[HSE06] cubic Ni-In compound Ni3In (Pm-3m), -1.2% axial strain in the [001] direction: net magnetic moment μ = 0.4 μB per atom
[BEEF-vdW] hexagonal Fe-Al-Pb compound Fe3Al2Pb (P-6m2): net magnetic moment μ = 0.9 μB per atom
[r2SCAN] trigonal Mo3ZrSe8 (molybdenum zirconium selenide) (P-3m1), same cell size and shape as Hf3ZrSe8: net magnetic moment μ = 0.5 μB per atom
[HSE06] Mg2Mn5STe6 (R3m), on the lattice of Mg2Zn5STe6: net magnetic moment μ = 1.8 μB per atom
[LDA] orthorhombic Ni-Pt-Cu compound NiPt2Cu (Pmmm): net magnetic moment μ = 0.3 μB per atom
[LDA] tetragonal Li2CoSnS4 (lithium cobalt tin sulfide) (I-42m): net magnetic moment μ = 0.4 μB per atom
[r2SCAN] trigonal BaMnWO6 (barium manganese tungsten oxide) (P312), -2% axial strain in the [11-20] direction: net magnetic moment μ = 0.3 μB per atom
[AM05] monoclinic Y2CrN (yttrium chromium nitride) (C2/m): net magnetic moment μ = 1.0 μB per atom
[r2SCAN] trigonal CaCoPtO6 (calcium cobalt platinum oxide) (P312), same cell size and shape as CaIrPtO6: net magnetic moment μ = 0.3 μB per atom
[OFR2] rhombohedral MnAgF6 (manganese silver fluoride) (R-3): net magnetic moment μ = 0.2 μB per atom
[TM] rhombohedral Ni-Cu compound Ni2Cu3 (R-3m): net magnetic moment μ = 0.1 μB per atom
[HSE06] rhombohedral BiFeO3 (R3c), -3% biaxial strain in the (0001) plane: net magnetic moment μ = 0.0 μB per atom; vs observed: BiFeO3 (perovskite): saturation moment per atom 0.01 μB (in a saturating field, 5 K, weak ferromagnetism of canted antiferromagnet, epitaxial film, SQUID magnetometry)
[PBEsol+SOC] triclinic Ba2LaRuO6 (barium lanthanum ruthenium oxide) (P-1), under 16 GPa (remark: not the ground state): net magnetic moment μ = 0.3 μB per atom
[PBEsol] VAu5 (P2/m), +0.75% biaxial strain in the (001) plane: net magnetic moment μ = 0.0 μB per atom
[PBEsol+SOC] monoclinic Co-Ni-Cu compound CoNi3Cu2 (P2/m): net magnetic moment μ = 0.5 μB per atom
[SCAN] NaNiCl3 (R-3): net magnetic moment μ = 0.4 μB per atom
[PBEsol+SOC] Au3AgNi2 (P4/mmm): net magnetic moment μ = 0.0 μB per atom
[PBEsol] cubic Mg-Cd-Nd compound Mg2CdNd (Fm-3m): net magnetic moment μ = 0.9 μB per atom
[LDA] trigonal VMn3Ga2C2 (vanadium manganese gallium carbide) (P3m1): net magnetic moment μ = 0.7 μB per atom
[HISS] Y3Fe2Zn (P4/mmm): net magnetic moment μ = 0.9 μB per atom
[PBEsol] paramontroseite VO2, (010) in-plane biaxial strain of +2.4%: net magnetic moment μ = 0.3 μB per atom
[MS-PBEl] monoclinic AuMnO2 (gold manganese oxide) (C2/m), same cell size and shape as AgMnO2: net magnetic moment μ = 1.0 μB per atom
[HSE06+D3(BJ)] 1T-VSe2, (0001) in-plane biaxial strain of +1.6%: net magnetic moment μ = 0.3 μB per atom
[BLYP] L12 CrPd3 (Pm-3m), +6.75% shear strain between [110] and [001] (remark: not the ground state): net magnetic moment μ = 0.8 μB per atom
[vdW-DF-cx] tetragonal BaCrNiAs2 (barium chromium nickel arsenide) (I-4m2), under 16 GPa: net magnetic moment μ = 0.4 μB per atom
[vdW-DF-cx] Sr2CrWO6 double perovskite (I4/m): net magnetic moment μ = 0.2 μB per atom
[LDA] cubic Mn2CoGe (manganese cobalt germanide) (F-43m), biaxially strained by -3% in the (001) plane, cell otherwise fixed: net magnetic moment μ = 0.7 μB per atom; vs observed: unstrained Mn2CoGe (F-43m): saturation moment per atom 0.7475 μB (polycrystal, 5 K, SQUID)
[HSE06] cubic Ta-Co-In compound TaCo2In (Fm-3m), same cell size and shape as TaRu2In: net magnetic moment μ = 0.6 μB per atom
[vdW-DF-cx] cubic Sc-Nb-Fe compound ScNbFe4 (F-43m): net magnetic moment μ = 0.9 μB per atom; vs observed: Sc0.5Nb0.5Fe2 (alloy, P63/mmc): saturation moment per atom 0.1433 μB (4 K, magnetometry)
[LDA] tetragonal Mn-Pd-Pt compound MnPd2Pt (P4/mmm): net magnetic moment μ = 1.0 μB per atom
[BEEF-vdW] tetragonal Fe-Co-Sn compound Fe3CoSn8 (P422): net magnetic moment μ = 0.0 μB per atom
[r2SCAN] FeCo2Ge (P4/mmm): net magnetic moment μ = 1.5 μB per atom; vs observed: FeCo2Ge (Fm-3m): saturation moment per atom 1.42 μB (polycrystal, saturation magnetisation at 5 K)